Calculated properties

When Sc₂InAlN₄ (#6) (+1% strain applied along the [010] axis) is calculated with mTASK, the calculated VBM–CBM gap is 2.89 eV.
When Al2Tl2SSe3 (P3m1) is calculated with MACE-MPA-0 (machine-learned potential), the atomic volume is 23.9 Å^3/atom.
When Ga₄Se₃S₅ (#1) (+1.2% isotropic strain within the (001) plane) is calculated with PBEsol (remark: doubtful), the εs is 12.7.
When D022 TaPt₃ is calculated with EAM (force field) (remark: without LO-TO splitting), the highest Γ-point phonon frequency is 149 cm^-1.
We ran r2SCAN on ZnZrIrNi (#216) (at the lattice parameters of MgZrIrNi) (remark: without LO-TO splitting) and found that its highest Γ-point phonon frequency is 199 cm^-1.
When Mg₄ZnS₅ (#166) is calculated with HSE06, the calculated VBM–CBM gap is 2.87 eV.
We ran SevenNet-l3i5 (machine-learned potential) on PdAu₂ (#12) and found that its wavenumber of the lowest-lying optical phonon at the Brillouin zone centre (negative if imaginary) is 65.55 cm^-1.
We ran r2SCAN on Zr2TiCo6Ge3 (Immm) and found that its calculated density is 8.372 g/cm3, its average nearest-neighbor distance is 2.532 angstrom, its length of lattice vector a is 4.207 angstrom, its lattice constant b is 5.973 angstrom, its length of lattice vector c is 12.66 angstrom and its average distance between Ti and its 8 nearest neighbours is 2.519 angstrom.
When AgAlTe2 (P3m1) is calculated with HSE06, the average electron effective mass is 0.22 mₑ.
When Mo₇Rh (#123) is calculated with WC, the calculated VBM–CBM gap is 0.00 eV.
We ran LDA on K₂Cs₂SSe (#99) and found that its enthalpy of formation is -1.03 eV atom⁻¹.
When orthorhombic NiSi (#62) (+1% isotropic strain within the (100) plane) is calculated with GFN1-xTB (tight binding) (remark: doubtful: it relaxed to a cell whose proportions differ from the given one's by over 8%), the strain energy per atom is 1.145 meV atom⁻¹ and the half-trace of the in-plane stress tensor (compression negative) is 0.814 GPa.
We ran rigid-ion Morse (force field) on Ba2ZrSnO6 (Fm-3m) (at 1.5 GPa) and found that its atomic volume is 14.3 Å^3/atom.
We ran r2SCAN on W₂MoRu (#225) and found that its calculated density is 15.34 g/cm3, its average nearest-neighbor distance is 2.708 angstrom, its length of lattice vector a is 6.254 angstrom and its average distance from the W site to its 8 nearest neighbors is 2.708 angstrom.
When cubic ScN (-1.5% isotropic strain within the (110) plane) is calculated with HSE06, the atomic volume is 11.0 Å^3/atom. Measurements on unstrained ScN (Fm-3m) find a volume of 10.94 Å³/atom (diffraction).
When HfTi₂In₃ (#164) is calculated with HSE06, the D(E) averaged from about 0.2 eV below to about 0.2 eV above EF is 0.601 states/eV per atom.